DFT results

Crystal; Symmetry; System; Method; Remark; Result; experiment
hexagonal AlCo5; P-62m; -; DFT (r2SCAN); doubtful: it includes the strain energy of another functional's geometry; E_f -0.09 eV atom⁻¹; -
CePdAs2; P4/nmm; -; hybrid DFT (HSE06); -; E_f -1.12 eV atom⁻¹; -
tetragonal Co2GeSbZr2; I-42d; -; DFT (PBEsol); -; DOS near E_F (about ±0.4 eV) 1.172 states/eV per atom; -
triclinic ordered AgCd0.5Zn1.5GaS4; P1; -; revPBE0; -; calculated band gap 3.45 eV; -
orthorhombic Al2GaGeIrSc3Sn; Ima2; -; DFT (PBEsol); -; E_f -0.81 eV atom⁻¹; -
hexagonal AlN2Nb3; P63/mmc; -1% biaxial strain in the (0001) plane; HISS; -; volume 12.7 Å^3/atom; -
rhombohedral CSi5Sn4; R3m; +0.5% biaxial strain in the (11-20) plane; DFT (r2SCAN); -; volume 23.7 Å^3/atom; -
hexagonal CoLaZn; P-62m; -; SevenNet-0 (machine-learned potential); -; "Hill-averaged shear modulus G_H 13.72 GPa; VRH-averaged elastic modulus E 38.73 GPa; elastic stiffness constant C11 79.55 GPa; elastic stiffness constant C12 61.18 GPa; elastic stiffness constant C13 69.75 GPa; elastic stiffness constant C33 116.0 GPa"; -
rhombohedral ordered Cd0.2Zn0.8Se0.8Te0.2; R3m; +2% biaxial strain in the (0001) plane; hybrid DFT (HSE06); -; lattice strain perpendicular to the (0001) planes -1.248 %; -
orthorhombic Ni2Pd3Ru4; Immm; -; DFT (r2SCAN); -; volume 13.3 Å^3/atom; -
orthorhombic Ba3O9Ti2Zr; Pmm2; +1% biaxial strain in the (010) plane; DFT (r2SCAN); -; "E_strain 1.860 meV/atom; ⟨σ_∥⟩ (tension positive) 2.488 GPa"; -
orthorhombic NbO4V; Cmm2; spins parallel; DFT-LDA; -; "DOS near E_F (about ±0.4 eV) 0.582 states/eV per atom; spin polarization P close to the Fermi level 62.16 %; maximum local spin moment 1.268 μB"; -
anti-CdI2-type CTa2; -; -3% biaxial strain in the (10-10) plane; MACE-MPA-0 (machine-learned potential); -; "E_strain 46.71 meV/atom; ⟨σ_∥⟩ (tension positive) -18.83 GPa"; -
tetragonal Fe5Hf4Sc; P4/mmm; on the lattice of ScTa4Fe5; DFT (PBEsol); -; "average distance from each atom to its closest neighbor 2.606 angstrom; mean Hf-site bond distance (CN = 8) 2.622 angstrom"; -
Sr2Mg2ZnAu3Ga4; Cm; -; DFT-LDA; doubtful: it includes the strain energy of another functional's geometry; E_f -0.56 eV atom⁻¹; -
hexagonal B2Mn; P6/mmm; on the lattice of NbB2; TPSS; -; calculated band gap 0.00 eV; unstrained B2Mn (P6/mmm): band gap 0 eV (a metal, no gap)
Hg2Cd4S3Se3; P3m1; +1.6% biaxial strain in the (0001) plane; DFT (PBEsol); -; "E_strain 3.443 meV/atom; ⟨σ_∥⟩ (tension positive) 1.376 GPa"; -
Ca3In2Ge4; C2/m; -; WC; -; volume 24.0 Å^3/atom; -
monoclinic ordered Cs2Cd0.5Zn0.5Pb; C2/m; -; hybrid DFT (HSE06); -; calculated band gap 0.66 eV; -
tetragonal IrTi; P4/mmm; +1.6% uniaxial strain along [110]; hybrid DFT (HSE06); -; volume 14.8 Å^3/atom; unstrained IrTi (P4/mmm): volume 14.74 Å³/atom (diffraction)
orthorhombic CaMgP4Pb2; Ama2; -; DFT (r2SCAN); -; E_f -0.21 eV atom⁻¹; -
tetragonal Ga2Te5; I4/m; +1.12% shear strain between [001] and [100]; DFT (r2SCAN); -; calculated lowest direct band-gap energy E_dir 1.339 eV; Ga2Te5 (I4/m): smallest direct gap 1.36 eV (film, optical absorption corrected for scattering)
B7As3Sb4; R3; -3.6% biaxial strain in the (0001) plane, other dimensions held; DFT (PBEsol); doubtful: two programs disagree under PBEsol; E_strain 44.96 meV/atom; -
Ca8Te3SeH8; C2/m; -; N12; doubtful: it includes the strain energy of another functional's geometry; E_f -0.85 eV atom⁻¹; -